MACE-MPA-0 (machine-learned potential) run on PdAuSn8 (space group C222) finished: lowest Γ-point phonon frequency excluding acoustic modes (imaginary reported as negative) = 27.57 cm-1
DFT (PBE) run on ZnSe (space group P42/mnm) finished: calculated band gap Eg = 1.28 eV; vs observed: ZnSe (F-43m): band gap 2.69 eV (free-exciton photoluminescence at room temperature)
PET-OMAD-S (machine-learned potential) run on Al3BN4 (space group P-43m) finished: heat of formation = -1.24 eV per atom
DFT (PBEsol) run on Ga5NP3As (space group Imm2), (100) surface, 3.8 Å film finished: γ_surf = 0.63 J/m^2
optB88-vdW run on TaVWN3 (space group P-6) finished: heat of formation = -1.11 eV per atom
HSE06 hybrid DFT run on YScN2 (space group P4/mmm), (110) surface, 4.7 Å film finished: ionization potential (IP) = 3.42 eV
WC run on SnSi2Ge3 (11-20) surface (space group P3m1), 4.1 Å film, hydrogen-capped finished: ionization potential (IP) = 4.94 eV
HSE06 hybrid DFT run on Mg2BrCl3 (space group C2/m), sheet, 2 layers finished: ionization potential (IP) = 8.74 eV
AM05 run on InAl5PAs5 (space group Cm), neutral In(Al) defect (site 3 of 5), 36-atom cell, from the pure elements (remark: doubtful: it includes the strain energy of another functional's geometry) finished: defect formation enthalpy ΔHf = 0.48 eV
PW91 run on FeB-type HfSi (space group Pnma), (100) surface, 13.8 Å film finished: calculated band gap Eg = 0.00 eV
PBEsol+D3(BJ) run on SiGe3O8 (space group P2) (remark: doubtful: it includes the strain energy of another functional's geometry) finished: energy of mixing ΔE_mix (reference states: GeO2 and SiO2, both in space group Pbcn) = 11.71 meV/atom
DFT (PBEsol) run on ScGaN2 (11-20) surface (space group P3m1), 6.7 Å film finished: γ_surf = 1.45 J/m^2